First-principles data

Compound, Space group, Case, Functional, Remark, Magnetic moment [μB per atom], experiment
trigonal Ir2CoPdSi2, P3m1, "under biaxial strain of -3% in the (0001) plane, other dimensions fixed", GGA-PBEsol, -, 0.1, -
Mn2CoS2O4, Cm, -0.8% uniaxial strain along [010], LDA, -, 0.6, -
cubic NbCo2Ir, Fm-3m, using the NbCo2Al cell parameters, LAK, -, 1.2, -
UFe6Ge6, P6/mmm, -, PBEsol+SOC, -, 0.6, -
BaMnOsO6, P-31c, -, HSE06, -, 0.3, -
triclinic TaVSn2Se8, P-1, -, rVV10, -, 0.1, -
tetragonal Cr5Ir, P4/mmm, -, r²SCAN, doubtful, 0.4, -
cubic neptunium monosulfide, Pm-3m, -, LDA, -, 2.2, -
orthorhombic EuMg5, Cmmm, -, HSE06, not the ground state, 1.2, -
Co9AgCu2, P-1, -1.5% biaxial strain in the (001) plane, SCAN+rVV10, -, 1.4, -
cubic iron monoaluminide, Pm-3m, under uniaxial strain of -2% in the [110] direction, r2SCAN+SOC, -, 0.4, -
trigonal SrRuFeO6, P-31c, "biaxial ε_∥ = -1.5%, (0001) plane", r²SCAN, -, 0.7, -
orthorhombic LaMn2Sn2N, Cmmm, using the LaMn2Ge2N cell parameters, r²SCAN, -, 0.0, -
MgMnCl4, P2/m, -, M11, -, 0.8, -
Ba2TbSbO6, Fm-3m, -, r2SCAN0, -, 0.6, -
BaIrGeO6, P312, +2% biaxial strain in the (0001) plane, LDA+SOC, -, 0.1, -
hexagonal LaCo, P63/mmc, "under biaxial strain of +1% in the (0001) plane, other dimensions fixed", LDA, doubtful, 0.2, -
MnPdPtO6, P-31c, spins ferromagnetic, SCAN+rVV10, -, 0.3, -
hexagonal ScNi5, P6/mmm, +4.5% shear deformation between [1-100] and [11-20], GGA-PBEsol, -, 0.2, -
tetragonal UMn2Ge2, I4/mmm, -, GGA-PBEsol, -, 1.1, "net moment = 1.2 μB/atom (roughly, at a low temperature, by pulsed-field magnetisation, on a single crystal)"
hexagonal VZnGa, P63/mmc, at p = 3 GPa, HSE06, -, 0.8, -
MnFeGe, P63/mmc, at 3 GPa, r²SCAN, -, 1.9, -
hexagonal FeCoPt, P63/mmc, -, mBEEF, -, 1.7, -
monoclinic HfTa2CrC4, C2/m, -, GGA-PBEsol, -, 0.2, -